| formula | symmetry | system | method | remark | result | experimental value |
|---|---|---|---|---|---|---|
| MoReTe4 | Cm | - | PBE+D3(BJ) | - | formation energy -0.06 eV/atom | - |
| In₂AlN₃ | I4̄m2 | constrained to the Ga₂AlN₃ lattice | DFT-PBEsol | - | mean distance to the nearest neighbour 1.899 Å; mean distance from the In site to its 4 nearest neighbours 2.007 Å | - |
| Cr4MoN5 | R-3m | - | DFT (r2SCAN) | - | magnetic moment 1.15 μB/atom | - |
| YSc₂In₂N₅ | Imm2 | +2% (001) biaxial strain, out-of-plane dimension fixed | DFT (r2SCAN) | - | calculated smallest direct gap 1.482 eV | - |
| ordered W₀.₅Mo₀.₅SSe | P6̄m2 | ε_biax = -2.4% in the (0001) plane | GFN1-xTB (tight binding) | doubtful: it relaxed to a cell whose proportions differ from the given one's by over 8%; without LO-TO splitting | highest zone-center phonon 452 cm-1 | - |
| Ga3AlO6 | R3 | +2.4% uniaxial strain along [1-100] | MACE-MPA-0+D3(BJ) (machine-learned potential) | - | energy relative to the unstrained cell 4.818 meV/atom; uniaxial stress, positive in tension 6.654 GPa | - |
| high-temperature tetragonal NbPO₅ | - | +2.25% [001]/[100] shear strain | DFT-PBEsol | - | hole mass (harmonic mean over directions) 2.139 m_e | - |
| Si₄CSn₃ | Pm | - | SevenNet-0 (machine-learned potential) | - | volume 22.4 Å³/atom | - |
| WMo₂ | P3̄m1 | ε_biax = +3.6% in the (0001) plane | AM05 | - | volume 16.1 Å³/atom | - |
| ordered Ta₀.₂₅Nb₀.₇₅As₀.₅Sb₀.₅ | Pmm2 | - | DFT-PBE | - | volume 19.9 Å³/atom | - |
| Pb₂CuO₂Br | R3̄m | - | DFT-PBEsol | - | formation energy -0.91 eV/atom | - |
| ZrSnN2Cl2 | - | sheet, +2% biaxial strain in its plane | HSE06@PBE | - | calculated smallest direct gap 2.770 eV | - |
| SrMn₂As₂ | P3̄m1 | ε_biax = -1.6% in the (0001) plane | DFT-PBE | - | volume 22.0 Å³/atom | - |
| Co₂NiSi₆ | P3̄m1 | +5.4% [11̄00]/[112̄0] shear strain | DFT (r2SCAN) | - | calculated band gap 0.00 eV | - |
| Ta3V | P2/m | +0.8% biaxial strain in the (001) plane | DFT-PBEsol | - | lattice constant a 2.825 Å; lattice constant b 4.556 Å; lattice constant c 5.282 Å; density 14.74 g/cm³; mean distance to the nearest neighbour 2.747 Å; shortest distance from Ta to its first shell of neighbours 2.734 Å | - |
| NaAlSi | P4/nmm | ε_biax = +2.25% in the (001) plane | PET-OMat-S (machine-learned potential) | - | volume 21.7 Å³/atom | unstrained NaAlSi (P4/nmm): volume 21.03 Å³/atom (diffraction) |